Calculated properties

With PBE, we obtain for AgMgVF6 in Imma a maximum local magnetic moment of 1.50 Bohr magnetons, a magnetization of 0.16 T, an absolute value of the spin polarization at EF of 100 % and an E(lowest non-FM order) − E(FM) of 0.0 meV per magnetic atom.
Calculations on AlAsO4 in I-4 with r2SCAN yield a ΔEf of -2.16 eV atom⁻¹. In the lab, AlAsO4 (P3121) shows a formation enthalpy of -1431.1 kJ/mol (298.15 K).
With r²SCAN+U, we obtain for CrTiO4 in Cmmm a maximum local magnetic moment of 1.94 Bohr magnetons, a magnetization of 0.39 T, an absolute value of the spin polarization at EF of 100 % and an E(lowest non-FM order) − E(FM) of 28 meV per magnetic atom.
Calculations on Cs2PtSb2 in Cmcm with PBE yield a calculated VBM–CBM gap of 0.77 eV.
With r2SCAN, we obtain for ordered MnSb0.75As0.25 in P63/mmc a maximum local magnetic moment of 3.91 Bohr magnetons, a magnetization of 1.05 T, an absolute value of the spin polarization at EF of 8 % and an E(lowest non-FM order) − E(FM) of 118 meV per magnetic atom.
Calculations on Nb3Si in Cmmm with r2SCAN yield a calculated VBM–CBM gap of 0.00 eV. In experiments on Nb3Si (A15, Pm-3n), the band gap is 0 eV (a metal, no gap).
Calculations on MnCoAs in Pnma with r2SCAN yield a shear modulus of 67 GPa and an E-modulus of 161 GPa.
Calculations on GdAuAs2 in Cmce with r2SCAN yield a calculated VBM–CBM gap of 0.00 eV.
With r2SCAN, we obtain for Sr3Fe2O7 in I4/mmm (remark: the magnetic order is undecided) a net magnetic moment μ of 0.00 μ_B/atom.
Calculations on Mn2CrWO6 in P1 with r²SCAN+U yield a maximum local magnetic moment of 4.11 Bohr magnetons, a magnetization of 0.62 T and an E(lowest non-FM order) − E(FM) of -35.6 meV per magnetic atom.
With r²SCAN+U, we obtain for Li5Ni8Al5O18 in C2/m a ΔEf of -2.23 eV atom⁻¹.
Calculations on Bi2CuO2Br3 in P-4 with vdW-DF3-opt2 yield a ΔEf of -0.98 eV atom⁻¹.
Calculations on Sr2CuO2Cl2 in I4/mmm with r2SCAN yield a ΔEf of -2.38 eV atom⁻¹.
Calculations on BaCu2TiS4 in P2 with r²SCAN+rVV10 (remark: the crystal is unstable) yield an exothermicity of the O2 uptake reaction of 5.81 eV per molecule.
Calculations on Y2FeBr2 in P-3m1 (NSP calculation) with r²SCAN+rVV10 yield a calculated VBM–CBM gap of 0.00 eV.
With r2SCAN, we obtain for LiBaRh in R-3m a volumetric mass density of 3.99 g/cm3, a cohesive energy Ec of 3.06 eV atom⁻¹ and a density of states at the Fermi energy of 0.92 per eV per atom.
Calculations on Pb2Zn(BO3)2 in C2 (NSP calculation) with r²SCAN+rVV10 yield a calculated min. direct gap of 3.43 eV.
With HSE06, we obtain for beta-NaFeO2 a mean atomic volume of 13.6 A^3/atom. As measured, it has a volume of 13.60 Å³/atom (diffraction).
Calculations on LiSr2AlO4 in Cmc21 with r2SCAN yield a mean atomic volume of 13.5 A^3/atom.
With r2SCAN, we obtain for NaCa2TiO4 in Cmmm a volumetric mass density of 3.59 g/cm3, an energy above the lowest-energy combination of other phases of 45 meV/atom and a cohesive energy Ec of 5.58 eV atom⁻¹.
With HSE06, we obtain for SrOsF8 in P-42m a calculated min. direct gap of 2.31 eV.
Calculations on MnVO3 in Cc (double counting: following, kelvin: 600) with PBEsol+DMFT at 600 K, paramagnetic yield a calculated energy gap of the paramagnetic state from dynamical mean-field theory of 0.3 eV and a maximum persistent local magnetic moment along one axis in the paramagnetic state (DMFT) of 4.8 Bohr magnetons.
Calculations on Ag2WO4 in Fd-3m with PBEsol yield a net magnetic moment μ of 0.00 μ_B/atom.
Calculations on AlCr2AsO8 in Imm2 with r2SCAN yield a ΔEf of -2.16 eV atom⁻¹.
Calculations on Ca6Rh in R-3 with r²SCAN+rVV10 yield a mean atomic volume of 37.5 A^3/atom.
With r2SCAN, we obtain for Cu3Pd4O8 in Immm a calculated VBM–CBM gap of 0.00 eV.
With r2SCAN, we obtain for Nb2Be15Ga2 in R-3m a net magnetic moment μ of 0.00 μ_B/atom.
Calculations on PbMgO3 in R3c with PBEsol, quasi-harmonic to first order yield an average linear thermal expansion coefficient at 300 K (PBEsol) of 9.0 ×10⁻⁶ K⁻¹, an average linear thermal expansion coefficient from 300 to 1000 K calculated with PBEsol of 10.8 ×10⁻⁶ K⁻¹, an average Grüneisen parameter at 300 K (PBEsol) of 1.21 and a thermal pressure coefficient αK_T at 300 K (PBEsol) of 3.29 MPa/K.
With r²SCAN+rVV10, we obtain for Cu3(SeO3)2Cl2 in C2/m a ΔEf of -0.82 eV atom⁻¹.
With PBE, we obtain for TaIrSi in F-43m a ΔEf of -0.72 eV atom⁻¹.
With PBE, we obtain for YCr(BO3)2 in R-3 a volumetric mass density of 4.13 g/cm3, an energy above the lowest-energy combination of other phases of 14 meV/atom and a cohesive energy Ec of 6.58 eV atom⁻¹.
With PBE, we obtain for Y3NiAl3Ge2 in P-62m a volumetric mass density of 5.23 g/cm3, an energy above the lowest-energy combination of other phases of -23 meV/atom, a cohesive energy Ec of 4.66 eV atom⁻¹ and a density of states at the Fermi energy of 0.50 per eV per atom.